| Crystal | Symmetry | Case | Functional | Remark | Result | measured |
|---|---|---|---|---|---|---|
| ZrCuSiAs-type CeCuOSe | - | lattice parameters set to CeCuOTe values | PBEsol+SOC | - | density of states within about 0.2 eV of the Fermi energy 1.677 states/eV per atom; largest local magnetic moment (spin contribution) 0.879 μ_B; magnitude of the largest atomic orbital magnetic moment 0.963 μ_B | - |
| Ga2GeSe | I-42d | under 4 GPa pressure | DFT-HSE06 | - | mean atomic volume 23 Å3/atom | - |
| Ta2Al3 | Fdd2 | - | DFT-PBEsol | - | mean atomic volume 16 Å3/atom | - |
| BaCu3 | R-3m | lattice parameters set to BaPt3 values | SOGGA11 | doubtful | Fermi velocity averaged over the Fermi surface 5.557 10⁵ m/s | - |
| ScVB4 | P6/mmm | - | r2SCAN+SOC | - | density of states within about 0.2 eV of the Fermi energy 0.196 states/eV per atom | - |
| LaFe2SiP | I4mm | - | SevenNet-l3i5 (machine-learned potential) | - | G_VRH 54.12 GPa; VRH Young's modulus 139.1 GPa; elastic tensor component C11 251.3 GPa; elastic tensor component C12 98.71 GPa; elastic tensor component C13 87.38 GPa; elastic tensor component C33 89.22 GPa | - |
| ordered MgSe0.5Te0.5 | I-42d | +1.2% isotropic strain within the (001) plane | DFT-PBEsol | - | total (electronic + ionic) dielectric constant 8 | - |
| CsAgS | P6_3/mmc | - | r2SCAN0 | - | calculated electronic band gap 2.4 eV | - |
| In3Al2P3As2 | Imm2 | -2% isotropic strain within the (001) plane | TASK | - | calculated smallest valence-to-conduction band gap at the same k-point 1.884 eV | - |
| KInCl3 | R3 | -0.5% isotropic strain within the (0001) plane | DFT-r2SCAN | - | relative change in the (0001) interplanar spacing 1.005 % | - |
| CsCl-type CoSi | Pm-3m | -2.25% isotropic strain within the (001) plane | DFT-HSE06 | without LO-TO splitting | highest phonon wavenumber at q = 0 (without LO–TO splitting) 300 cm⁻¹ | unstrained CoSi (P213): highest zone-centre phonon = 420 cm⁻¹ (single crystal, infrared reflectivity) |
| NbOFBr2 | C2 | - | HSE06+D3(BJ) | - | lowest Γ-point phonon frequency excluding acoustic modes (imaginary reported as negative) 49.19 cm⁻¹ | - |
| MgGa2O4 | Cmcm | - | r2SCAN+D4 | - | mean atomic volume 9 Å3/atom | - |
| Ag2GaBSe4 | I-4 | - | DFT (LDA) | - | mean atomic volume 21 Å3/atom | - |
| Lu10PN | P2/m | - | DFT-PBEsol | - | density of states within about 0.4 eV of the Fermi energy 1.030 states/eV per atom; G_VRH 33.83 GPa; VRH Young's modulus 84.35 GPa; Poisson's ratio (Hill) 0.247; polycrystalline longitudinal sound velocity 3.159 km/s; v_t (polycrystal) 1.831 km/s | - |
| RbH2PO3S | Cm | - | MACE-MPA-0 (machine-learned potential) | - | mean atomic volume 16 Å3/atom | - |
| PbSi3 | C2/m | lattice parameters set to GeSi3 values | DFT-r2SCAN | without LO-TO splitting | highest phonon wavenumber at q = 0 (without LO–TO splitting) 606 cm⁻¹ | - |
| Cd2Zn2STe3 | Pm | - | DFT-r2SCAN | - | calculated electronic band gap 0.4 eV | - |
| Zn6S2TeSe3 | P1 | uniaxial strain ε = +1.5% along [001] | Stillinger-Weber (force field) | - | mean atomic volume 23 Å3/atom | - |
| BaCaAu2Sb2 | P-3m1 | - | DFT-PBEsol | - | E_form -0.9 eV per atom | - |
| NiTe2 | Pa-3 | lattice parameters set to PdTe2 values | DFT-r2SCAN | - | average nearest-neighbor distance ⟨d_NN⟩ 2.760 Å; average Ni-site bond length (6 nearest neighbors) 2.760 Å | - |
| LaAg2Ga2 | I4/mmm | - | SevenNet-l3i5 (machine-learned potential) | doubtful: it relaxed to a cell whose proportions differ from the given one's by over 8% | incompressibility 72 GPa | - |
| SrCu2SiAs | I4mm | - | PET-OMAD-S (machine-learned potential) | - | lowest Γ-point phonon frequency excluding acoustic modes (imaginary reported as negative) 53.97 cm⁻¹ | - |
| ordered MgS0.5Te0.5 | R3m | - | WC | - | mean atomic volume 28 Å3/atom | - |